According to vdW-DF2, orthorhombic La2Mn2O5 in Pbam (+3% shear strain between [001] and [010]) has a magnetic moment per atom of 0.80 μB/atom.
At the PBEsol+U level, tetragonal Ag2MnSiSe4 in I-4 shows a highest spin moment of any atom of 4.508 μB.
At the HLE17 level, MgZn4S3Se2 in R3m shows a hole effective mass mh* harmonically averaged over directions of 0.546 m0.
According to LDA, monoclinic GeSi5 in P2/c has a volume of 20.2 Å^3/atom.
At the r2SCAN level, orthorhombic InGa3P2Sb2 in Cmm2 (on the lattice of InAl3P2Sb2) shows a compression modulus of 61 GPa.
According to LDA, tetragonal NiCuAsO in P4/nmm has a computed Eg of 0.00 eV.
According to PBEsol, Rb2BaSn2Se4 in C2/m has a heat of formation of -1.05 eV/atom.
According to MACE-MPA-0 (machine-learned potential), Cd3MgS2Se2 in Cmmm (+0.5% uniaxial strain along [010]) has an energy relative to the unstrained structure of 0.141 meV atom⁻¹ and a σ (uniaxial, tension positive) of 0.410 GPa.
According to GW (G0W0@HSE06), orthorhombic Pb3CdSe4 in Amm2 (at 2 GPa) has a strong optical absorption onset E_onset at 10 μm⁻¹ of 1.951 eV, an optical reflectivity at a wavelength of 589 nm of 46.77 %, an index of refraction n for 589 nm light of 5.175, an index of refraction n for 193 nm light of 1.183 and a 193 nm extinction coefficient of 1.972.
According to LDA, trigonal WMo5N3 in P3m1 has an electronic DOS in a window of about ±0.2 eV centered on the Fermi energy of 0.568 states/eV per atom.
At the PBEsol level, monoclinic sodium nickel oxide shows a volume of 9.8 Å^3/atom. Experimentally, it has a volume of 9.98 Å³/atom (diffraction).
According to r2SCAN, tetragonal ScAuAg in I4mm has an electronic DOS in a window of about ±0.2 eV centered on the Fermi energy of 0.348 states/eV per atom, a mean Fermi velocity ⟨vF⟩ of 5.760 10⁵ m/s, a Hill shear modulus of 46.63 GPa, a Young's modulus (Voigt–Reuss–Hill average) of 123.1 GPa, an elastic stiffness c11 of 142.3 GPa and an elastic stiffness c12 of 109.1 GPa.
According to PBEsol, tetragonal ScMnSi in P4/nmm has a Hill shear modulus of 61.00 GPa, a Young's modulus (Voigt–Reuss–Hill average) of 156.6 GPa, an elastic stiffness c11 of 160.4 GPa, an elastic stiffness c12 of 116.4 GPa, an elastic stiffness c13 of 79.55 GPa and an elastic stiffness c33 of 211.9 GPa.
At the PBEsol level, rhombohedral KNa2YCl6 in R3 shows a volume of 27.5 Å^3/atom.
At the PBEsol level, tetragonal TlLiZnS2 in I-4m2 shows an electron effective mass m* of 0.28 m0.
At the r2SCAN0 level, Ba3CaAg4Se2Te2F4 in I4mm (+0.8% biaxial strain in the (001) plane) shows a computed Eg of 2.87 eV.
According to PBEsol, tetragonal Ca2NiO4 in I4/mmm (spins ferromagnetic) has a magnetic moment per atom of 0.06 μB/atom.
At the HSE06 level, trigonal Ir2Ni in P-3m1 shows a volume of 13.0 Å^3/atom.
At the PBEsol+DMFT level, tetragonal niobium tetrafluoride in I4/mmm (+3% biaxial strain in the (001) plane, other dimensions held) shows a largest long-lived d-shell local moment in the paramagnetic state of 0.959 μB and an instantaneous d-shell moment (maximum over sites) of 1.357 μB.
At the r2SCAN level, B1 cadmium telluride (+1.6% uniaxial strain along [001]) shows a calculated density of 7.023 g/cm^3, a mean distance to the closest neighbouring atom of 3.030 angstrom, a shortest Te–neighbor distance in the first coordination shell of 3.030 angstrom, a maximum distance from Te to its first-shell neighbors of 3.091 angstrom and an average strain perpendicular to the loading direction of -0.408 %. Measurements on unstrained CdTe (F-43m) find a density of 5.85 g/cm³ (300 K).
According to optB86b-vdW, rhombohedral CoPd2PtSe6 in R-3 (remark: doubtful: it includes the strain energy of another functional's geometry) has a heat of formation of -0.23 eV/atom.
At the r2SCAN level, tetragonal Mn2C in I4/mcm (remark: doubtful) shows a volume of 9.5 Å^3/atom.
According to r2SCAN+D3(BJ), orthorhombic tribromofluoromethane in Pnma (at 1.5 GPa) has a maximum distance from F to its first-shell neighbors of 1.339 angstrom and a relative change in volume ΔV/V0 of -10.94 %.
According to r2SCAN, Bi2O3 in P-421c (-0.5% biaxial strain in the (001) plane) (remark: doubtful) has a hole effective mass mh* harmonically averaged over directions of 2.662 m0.
According to N12, cubic CsLi3Ta4S12 in Im-3 has a computed Eg of 0.23 eV.
At the HSE06 level, hexagonal Ag3InSn2 in P6/mmm shows a computed Eg of 0.00 eV.
According to BEEF-vdW, tetragonal Sc3Zn2In in P4/mmm has a heat of formation of -0.39 eV/atom.
According to PBEsol, FePt2Mn6 in C2/m (remark: not the ground state; doubtful) has a volume of 11.9 Å^3/atom.
According to MS-B86bl, tetragonal TaAlGe in I4mm has a volume of 16.2 Å^3/atom.
According to SevenNet-0 (machine-learned potential), tetragonal Cu4ZrS4 in I-42m has a volume of 18.9 Å^3/atom.
At the r2SCAN level, orthorhombic V4CrMo in Cmmm shows an electronic DOS in a window of about ±0.2 eV centered on the Fermi energy of 1.123 states/eV per atom, a Hill shear modulus of 55.46 GPa, a Young's modulus (Voigt–Reuss–Hill average) of 153.3 GPa, a ν (Hill average) of 0.382, a longitudinal wave velocity of the polycrystalline aggregate of 6.298 km/s and a polycrystalline shear wave velocity of 2.751 km/s.
At the PBEsol level, tetragonal NbNi8 in I4/mmm shows a volume of 11.0 Å^3/atom.